Q: What does GGA-PBEsol give for a (11$\bar{2}$0) slab of InGaAs$_2$ (indium gallium arsenide) (P3m1, #156) (10.4 Å film)?
A: The theoretical electronic band gap is 0.95 eV.
Experiment gives Ga0.5In0.5As (alloy) a band gap of 0.8 eV (polycrystal, 100 K, direct, n = 5e16 to 2.5e18 cm-3, photoconductivity).

Q: What does GGA-PBEsol give for HfTiSi4 (P21/m)?
A: The theoretical electronic band gap is 0.00 eV.

Task: estimate the HSE06 result for a (11$\bar{2}$0) slab of MgCd$_2$Te$_3$ (magnesium cadmium telluride) (P3m1, #156) (9.3 Å film).
Answer: theoretical electronic band gap 2.46 eV

Q: What does PBEsol+D3(BJ) give for a nanosheet of gallium(II) sulfide (R$\bar{3}$m, #166) (3 layers)?
A: The theoretical electronic band gap is 1.68 eV.
In experiments on GaS (3-layer polytype, R-3m), the band gap is 2.55 eV (film, room-temperature photoluminescence).

Task: estimate the r²SCAN result for a (100) slab of tungsten digermanide (I4/mmm, #139) (11.6 Å film).
Answer: theoretical electronic band gap 0.00 eV

Q: What does PBE+D3(BJ) give for a (100) slab of Zn$_5$S$_2$Se$_2$Te (I$\bar{4}$m2, #119) (4.0 Å film)?
A: The theoretical electronic band gap is 1.79 eV.

Task: estimate the mBJ result for Cd$_4$Hg$_2$SSe$_5$ (P1, #1).
Answer: theoretical electronic band gap 1.22 eV

Q: What does GGA-PBE give for Fe$_2$HfO$_4$ (iron hafnium oxide) (Fd$\bar{3}$m, #227)?
A: The theoretical electronic band gap is 0.00 eV.

Q: What does GGA-PBEsol give for Cu4Zn (I4/m)?
A: The theoretical electronic band gap is 0.00 eV.

Task: estimate the LDA result for MoReS$_4$ (molybdenum rhenium sulfide) (Pmmn, #59).
Answer: theoretical electronic band gap 0.00 eV

Task: estimate the GLLB-SC result for MgZnSe$_2$ (magnesium zinc selenide) (R3m, #160).
Answer: theoretical electronic band gap 2.97 eV

Task: estimate the PBE+D3(BJ) result for Bi$_3$SbSe$_3$Te$_3$ (Pm, #6).
Answer: theoretical electronic band gap 0.34 eV

Task: estimate the HSE06@PBE result for a (001) slab of gamma-lithium aluminate (4.7 Å film).
Answer: theoretical electronic band gap 5.10 eV

Q: What does r²SCAN give for a (001)-oriented film of zirconia (about 8 Å thick)?
A: The theoretical electronic band gap is 3.53 eV.

Q: What does PBE0@PBE give for a (100) slab of Zn$_3$S$_2$Se (Imm2, #44) (7.7 Å film)?
A: The theoretical electronic band gap is 4.20 eV.

Task: estimate the HSE06@PBE result for a (10$\bar{1}$1) slab of GaAlO$_3$ (gallium aluminum oxide) (R$\bar{3}$, #148) (16.1 Å film).
Answer: theoretical electronic band gap 4.58 eV
Experimentally, GaAlO3 (alloy, R-3c) has a band gap of 6.45 eV (film, XPS energy-loss onset).